Simulation summary

CaAl4As4 (calcium aluminum arsenide) (P-3m1)
functional: r2SCAN, quasi-harmonic to first order
mean linear thermal expansion at 300 K by r2SCAN: 7.2 10⁻⁶/K
mean linear thermal expansion from 300 to 1000 K by r2SCAN: 8.0 10⁻⁶/K
mean Grüneisen parameter at 300 K by r2SCAN: 0.90
thermal pressure coefficient at 300 K by r2SCAN: 1.44 MPa/K

RhBO3 (P6_322)
functional: r2SCAN, quasi-harmonic to first order
mean linear thermal expansion at 300 K by r2SCAN: 4.5 10⁻⁶/K
mean linear thermal expansion from 300 to 1000 K by r2SCAN: 6.0 10⁻⁶/K
mean Grüneisen parameter at 300 K by r2SCAN: 1.07
thermal pressure coefficient at 300 K by r2SCAN: 2.86 MPa/K

U-Co compound UCo (I2_13)
functional: r2SCAN, quasi-harmonic to first order
mean linear thermal expansion at 300 K by r2SCAN: 8.8 10⁻⁶/K
mean linear thermal expansion from 300 to 1000 K by r2SCAN: 9.0 10⁻⁶/K
mean Grüneisen parameter at 300 K by r2SCAN: 2.07
thermal pressure coefficient at 300 K by r2SCAN: 5.54 MPa/K

9R-Si (R-3m)
functional: r2SCAN, quasi-harmonic to first order
mean linear thermal expansion at 300 K by r2SCAN: 2.9 10⁻⁶/K
mean linear thermal expansion from 300 to 1000 K by r2SCAN: 3.9 10⁻⁶/K
mean Grüneisen parameter at 300 K by r2SCAN: 0.51
thermal pressure coefficient at 300 K by r2SCAN: 0.83 MPa/K
thermal expansion along a at 300 K by r2SCAN: 2.8 10⁻⁶/K
thermal expansion along b at 300 K by r2SCAN: 2.8 10⁻⁶/K
measured: Si (Fd-3m): Grüneisen parameter 0.466 (295 K, from compiled thermal expansion); Si (diamond cubic, Fd-3m): linear thermal expansion coefficient 2.5 10⁻⁶/K (298 K); Si (phase not stated): linear thermal expansion coefficient 2.6 10⁻⁶/K (silicon die, TMA)

β-HfMo2O8 (C2/c)
functional: r2SCAN, quasi-harmonic to first order
mean linear thermal expansion at 300 K by r2SCAN: 6.6 10⁻⁶/K
mean linear thermal expansion from 300 to 1000 K by r2SCAN: 7.7 10⁻⁶/K
mean Grüneisen parameter at 300 K by r2SCAN: 0.82
thermal pressure coefficient at 300 K by r2SCAN: 1.91 MPa/K
measured: HfMo2O8 (trigonal, P-31c): linear thermal expansion coefficient -6.6 10⁻⁶/K (along a, 298 to 973 K)

AlBS3 (P6_3)
functional: r2SCAN, quasi-harmonic to first order
mean linear thermal expansion at 300 K by r2SCAN: 6.0 10⁻⁶/K
mean linear thermal expansion from 300 to 1000 K by r2SCAN: 7.1 10⁻⁶/K
mean Grüneisen parameter at 300 K by r2SCAN: 0.26
thermal pressure coefficient at 300 K by r2SCAN: 0.33 MPa/K

TbMgB5O10 (P21/c)
functional: r2SCAN, quasi-harmonic to first order
mean linear thermal expansion at 300 K by r2SCAN: 5.2 10⁻⁶/K
mean linear thermal expansion from 300 to 1000 K by r2SCAN: 6.9 10⁻⁶/K
mean Grüneisen parameter at 300 K by r2SCAN: 0.94
thermal pressure coefficient at 300 K by r2SCAN: 2.35 MPa/K
thermal expansion along a at 300 K by r2SCAN: 4.9 10⁻⁶/K
thermal expansion along b at 300 K by r2SCAN: 5.3 10⁻⁶/K

Suzuki-type Li6MgBr8 (Fm-3m)
functional: r2SCAN, quasi-harmonic to first order
mean linear thermal expansion at 300 K by r2SCAN: 48.6 10⁻⁶/K
mean Grüneisen parameter at 300 K by r2SCAN: 1.93
thermal pressure coefficient at 300 K by r2SCAN: 3.40 MPa/K